{"formula": "Lu2Fe3Al", "sg": "P63/mmc", "xc": "r²SCAN", "highest magnetic moment on any atom [μB]": 2.49, "saturation magnetic polarisation Js [T]": 0.00, "absolute spin polarisation at the Fermi level [%]": 0.0, "E(lowest non-FM order) − E(FM) [meV per magnetic atom]": -56}
{"formula": "perovskite KNiF3", "sg": "Pm-3m", "xc": "r2SCAN linear response, Monte Carlo", "antiferromagnetic ordering temperature T_N from linear-response exchange parameters [K]": 295, "experiment": "Néel temperature = 246 K (perovskite, single crystal)"}
{"formula": "RbCo₅In₆", "sg": "P6/mmm", "xc": "r²SCAN", "volume [Å^3/atom]": 19.9}
{"formula": "hexagonal GaTe", "sg": "P6₃/mmc", "xc": "r2SCAN+rVV10", "ΔHf [eV atom⁻¹]": -0.41, "experiment": "GaTe (C2/m): formation enthalpy = -78.8 kJ/mol (298 K, calorimetry)"}
{"formula": "ordered Rb₀.₅Li₀.₅F", "sg": "C2/c", "xc": "GGA-PBE", "volume [Å^3/atom]": 16.6, "experiment": "volume = 15.92 Å³/atom (diffraction)"}
{"formula": "CaLaFeO₄", "sg": "I4mm", "xc": "r²SCAN", "density [g/cm3]": 5.47, "signed distance to the hull of all other phases (positive above) [meV/atom]": 51, "cohesive energy (E_coh) [eV atom⁻¹]": 6.01}
{"formula": "AcIr2Be2", "sg": "Fddd", "xc": "GGA-PBE", "ΔHf [eV atom⁻¹]": -0.57}
{"formula": "Lu₂CoIn", "sg": "Fm-3m", "xc": "r²SCAN", "density [g/cm3]": 10.01, "signed distance to the hull of all other phases (positive above) [meV/atom]": 46, "cohesive energy (E_coh) [eV atom⁻¹]": 4.28, "density of states at the Fermi level [per eV per atom]": 0.31}
{"formula": "MnAs₂O₆", "sg": "P-31m", "xc": "r²SCAN", "highest magnetic moment on any atom [μB]": 4.30, "saturation magnetic polarisation Js [T]": 0.00, "E(lowest non-FM order) − E(FM) [meV per magnetic atom]": -6}
{"formula": "SrLaCoFeO₆", "sg": "P2₁/m", "xc": "r2SCAN+U", "ΔHf [eV atom⁻¹]": -2.41}
{"formula": "AgF2", "sg": "P42/mnm", "xc": "r²SCAN", "net spin moment [μ_B/atom]": 0.00}
{"formula": "LiFeSe₂", "sg": "I-42d", "xc": "HSE06", "net spin moment [μ_B/atom]": 0.00}
{"formula": "TlBiSe₂", "sg": "R-3m", "xc": "optB86b-vdW", "net spin moment [μ_B/atom]": 0.00}
{"formula": "Cu₃InSnSe₅", "sg": "P1", "xc": "HSE06", "calculated band gap Eg [eV]": 0.35}
{"formula": "Cr₃C", "sg": "Pnma", "xc": "GGA-PBE", "net spin moment [μ_B/atom]": 0.00}
{"formula": "RbFeO(SO₄)", "sg": "Pca2₁", "xc": "r²SCAN", "volume [Å^3/atom]": 17.3}
{"formula": "BaZnF₄", "sg": "Cmc2₁", "xc": "HSE06", "calculated band gap Eg [eV]": 7.16}
{"formula": "Cs2HfSe3", "sg": "Cmcm", "case": "no spin", "xc": "GGA-PBE", "volume [Å^3/atom]": 38.5}
{"formula": "W₄MnB₃", "sg": "I4/mcm", "xc": "r²SCAN", "volume [Å^3/atom]": 11.2}
{"formula": "YbGaAl", "sg": "P6₃/mmc", "xc": "r²SCAN", "G [GPa]": 53, "modulus of elasticity [GPa]": 123}
{"formula": "ScI₃", "sg": "R-3", "xc": "r2SCAN+D4", "net spin moment [μ_B/atom]": 0.00}
{"formula": "ordered BiBr₀.₅Cl₂.₅", "sg": "P1", "xc": "GGA-PBE", "density [g/cm3]": 3.58, "signed distance to the hull of all other phases (positive above) [meV/atom]": 0, "cohesive energy (E_coh) [eV atom⁻¹]": 2.69}
{"formula": "CaNiAs", "sg": "P-6m2", "xc": "r²SCAN", "net spin moment [μ_B/atom]": 0.00}
{"formula": "RbYMgF₆", "sg": "F-43m", "xc": "r²SCAN", "net spin moment [μ_B/atom]": 0.00}
{"formula": "double perovskite Ca₂NiWO₆", "xc": "r2SCAN+U", "incompressibility [GPa]": 160}
{"formula": "U(OH)₃Cl", "sg": "R3m", "xc": "r2SCAN+rVV10", "volume [Å^3/atom]": 11.5}
{"formula": "KNi2TeSe", "sg": "I4mm", "case": "double counting: fixed, kelvin: 300", "xc": "PBEsol+DMFT at 300 K with a fixed double counting", "magnetic-ion share of the DMFT DOS at the gap edge where that share is smaller (0 if gapless or if a wide band sets the gap) [%]": 0.0}
{"formula": "KSbSe₃", "sg": "P-1", "xc": "optB86b-vdW", "density [g/cm3]": 4.36, "signed distance to the hull of all other phases (positive above) [meV/atom]": 30}
{"formula": "Li₂BeH₄", "sg": "R-3", "xc": "a fit to the RPA's screening (on r2SCAN's bands)", "range-separation parameter μ [Å⁻¹]": 1.16}
{"formula": "monoclinic ReO₂", "xc": "r²SCAN", "highest magnetic moment on any atom [μB]": 0.71, "saturation magnetic polarisation Js [T]": 0.00, "absolute spin polarisation at the Fermi level [%]": 0.0, "E(lowest non-FM order) − E(FM) [meV per magnetic atom]": -27}
{"formula": "CaSnF4", "sg": "P4/nmm", "xc": "r2SCAN+rVV10", "volume [Å^3/atom]": 14.4}
{"formula": "RbTaO₂(SeO₄)", "sg": "Aem2", "xc": "r²SCAN", "density [g/cm3]": 4.80, "cohesive energy (E_coh) [eV atom⁻¹]": 5.06}